- Cr3O6Ti (space group R3), -1% uniaxial strain along [1-100]: DFT (PBEsol) mean density of states in a window of roughly ±0.2 eV centred on EF 0.375 states/eV per atom, electron spin polarization in an energy window around EF -99.78 %, largest on-site spin moment 2.147 μ_B, strain energy 0.478 meV atom⁻¹, applied uniaxial stress (σ > 0 for tension) -1.532 GPa
- PtCo3SiS2 (space group R-3m): DFT (LDA) mean density of states in a window of roughly ±0.2 eV centred on EF 1.151 states/eV per atom, electron spin polarization in an energy window around EF 0.25 %, largest on-site spin moment 0.357 μ_B
- antiperovskite InLa3N (space group Pm-3m): WC mean density of states in a window of roughly ±0.2 eV centred on EF 0.531 states/eV per atom
- BiGaNi6 (space group Pmm2), +1.5% biaxial strain in the (010) plane: DFT (LDA) (remark: doubtful) mean density of states in a window of roughly ±0.2 eV centred on EF 0.852 states/eV per atom
- HfIr4Ti (space group F-43m): revPBE mean density of states in a window of roughly ±0.2 eV centred on EF 1.051 states/eV per atom
- YCu (space group Pm-3m): DFT (r2SCAN) mean density of states in a window of roughly ±0.2 eV centred on EF 0.561 states/eV per atom, mean Fermi speed 6.203 10⁵ m/s
- rock-salt SbY (space group Fm-3m), at 4 GPa: LAK mean density of states in a window of roughly ±0.2 eV centred on EF 0.116 states/eV per atom
- C2Ge2Si3Ta (space group Cm): GFN1-xTB (tight binding) (remark: doubtful: it relaxed to a cell whose proportions differ from the given one's by over 8%) mean density of states in a window of roughly ±0.2 eV centred on EF 0.410 states/eV per atom, G_Hill 48.88 GPa, Young's modulus (Voigt–Reuss–Hill average) 127.5 GPa, Poisson's ratio (Hill) 0.304, longitudinal sound velocity vl (polycrystalline) 5.349 km/s, vt (polycrystal) 2.836 km/s
- FeNbS2Se2 (space group P-6m2): LDA (VWN) mean density of states in a window of roughly ±0.2 eV centred on EF 0.729 states/eV per atom, electron spin polarization in an energy window around EF -10.12 %, largest on-site spin moment 1.666 μ_B
- GaInTe3 (space group C2/m): DFT (r2SCAN) (remark: doubtful) mean density of states in a window of roughly ±0.2 eV centred on EF 0.126 states/eV per atom
- GeTa (space group F-43m): rSCAN mean density of states in a window of roughly ±0.2 eV centred on EF 0.709 states/eV per atom, mean Fermi speed 4.202 10⁵ m/s
- Zr4GaAlC2 (space group P-6m2): DFT (PBEsol) mean density of states in a window of roughly ±0.2 eV centred on EF 0.343 states/eV per atom
- AsAuClIn (space group P3m1): rSCAN mean density of states in a window of roughly ±0.2 eV centred on EF 0.414 states/eV per atom, mean Fermi speed 4.321 10⁵ m/s
- Cr2GdKO6 (space group P4/mmm): SCAN mean density of states in a window of roughly ±0.2 eV centred on EF 0.308 states/eV per atom, electron spin polarization in an energy window around EF 100 %, largest on-site spin moment 6.842 μ_B
- KLaNb2O6 (space group P4/mmm): DFT (r2SCAN) mean density of states in a window of roughly ±0.2 eV centred on EF 0.291 states/eV per atom
- La2MoSbSe2 (space group P-4m2), at 2 GPa: DFT (LDA) mean density of states in a window of roughly ±0.2 eV centred on EF 0.739 states/eV per atom
- AlAsInSb (space group R3m): PBEsol+D3(BJ) mean density of states in a window of roughly ±0.2 eV centred on EF 0.468 states/eV per atom
- NbS2Te2Zr, freestanding sheet, -2.4% biaxial strain in its plane: r2SCAN+rVV10 mean density of states in a window of roughly ±0.2 eV centred on EF 0.562 states/eV per atom
- SnAl2 (space group Immm), at 4 GPa: rSCAN mean density of states in a window of roughly ±0.2 eV centred on EF 0.407 states/eV per atom, mean Fermi speed 15.25 10⁵ m/s
- MoZrTaSe6, sheet: DFT (PBEsol) mean density of states in a window of roughly ±0.2 eV centred on EF 0.566 states/eV per atom, largest on-site spin moment 0.000 μ_B
- Cu3Au-type MnNi3: DFT (PBEsol) mean density of states in a window of roughly ±0.2 eV centred on EF 1.137 states/eV per atom, electron spin polarization in an energy window around EF 14.07 %, largest on-site spin moment 2.965 μ_B; vs expt.: ordered moment 3.5 μB (for Mn, neutron diffraction)
- Ni (space group Fm-3m): DFT (r2SCAN) mean density of states in a window of roughly ±0.2 eV centred on EF 1.221 states/eV per atom, mean Fermi speed 3.572 10⁵ m/s, electron spin polarization in an energy window around EF -76.84 %, largest on-site spin moment 0.821 μ_B; vs expt.: ordered moment 0.6 μB (fcc, for Ni, 0 K, neutron diffraction)
- Na3Hg (space group Fm-3m): rVV10 mean density of states in a window of roughly ±0.2 eV centred on EF 0.409 states/eV per atom, mean Fermi speed 8.099 10⁵ m/s
- BaCuH3 (space group Pm-3m): DFT (LDA) (remark: doubtful) mean density of states in a window of roughly ±0.2 eV centred on EF 0.067 states/eV per atom